{"formula": "orthorhombic Cu5Te2Br", "sg": "Pnma, #62", "xc": "a learned potential, quasi-harmonic to first order, on a structure that the potential relaxed and DFT didn't", "MLIP-predicted CLTE at T = 300 K, averaged over the three axes [ppm/°C]": 16.8, "MLIP-predicted mode-averaged Gruneisen parameter at T = 300 K": 1.16, "thermal pressure coefficient at 300 K from a machine-learning potential [MPa/K]": 2.48, "αa(300 K) from a machine-learned interatomic potential [ppm/°C]": 11.4, "b-axis CTE at 300 K (ML potential) [ppm/°C]": 32.8, "thermal expansion coefficient along the c axis at 300 K from a machine-learned potential [ppm/°C]": 6.3}
{"formula": "NiAs-type vanadium phosphide", "xc": "a learned potential, quasi-harmonic to first order, on a structure that the potential relaxed and DFT didn't", "MLIP-predicted CLTE at T = 300 K, averaged over the three axes [ppm/°C]": 8.6, "MLIP-predicted mean CLTE, 300 K to 1000 K [ppm/°C]": 9.7, "MLIP-predicted mode-averaged Gruneisen parameter at T = 300 K": 1.53, "thermal pressure coefficient at 300 K from a machine-learning potential [MPa/K]": 4.00, "αa(300 K) from a machine-learned interatomic potential [ppm/°C]": 11.5, "b-axis CTE at 300 K (ML potential) [ppm/°C]": 11.5}
{"formula": "orthorhombic V5B3C", "sg": "Cmcm, #63", "xc": "a learned potential, quasi-harmonic to first order, on a structure that the potential relaxed and DFT didn't", "MLIP-predicted CLTE at T = 300 K, averaged over the three axes [ppm/°C]": 5.7, "MLIP-predicted mean CLTE, 300 K to 1000 K [ppm/°C]": 7.2, "MLIP-predicted mode-averaged Gruneisen parameter at T = 300 K": 1.43, "thermal pressure coefficient at 300 K from a machine-learning potential [MPa/K]": 4.23, "αa(300 K) from a machine-learned interatomic potential [ppm/°C]": 5.6, "b-axis CTE at 300 K (ML potential) [ppm/°C]": 7.8}
{"formula": "tetragonal Zr2Co", "sg": "I4/mcm, #140", "xc": "a learned potential, quasi-harmonic to first order, on a structure that the potential relaxed and DFT didn't", "MLIP-predicted CLTE at T = 300 K, averaged over the three axes [ppm/°C]": 5.9, "MLIP-predicted mode-averaged Gruneisen parameter at T = 300 K": 0.94, "thermal pressure coefficient at 300 K from a machine-learning potential [MPa/K]": 2.05, "αa(300 K) from a machine-learned interatomic potential [ppm/°C]": 21.1, "b-axis CTE at 300 K (ML potential) [ppm/°C]": 21.1, "thermal expansion coefficient along the c axis at 300 K from a machine-learned potential [ppm/°C]": -24.4, "observed": "linear thermal expansion coefficient 10.3 10⁻⁶/K (303 to 573 K, high-temperature powder XRD), linear thermal expansion coefficient 25.6 10⁻⁶/K (in the basal plane, 303 to 573 K, high-temperature powder XRD), linear thermal expansion coefficient -20 10⁻⁶/K (along c, 303 to 573 K, high-temperature powder XRD)"}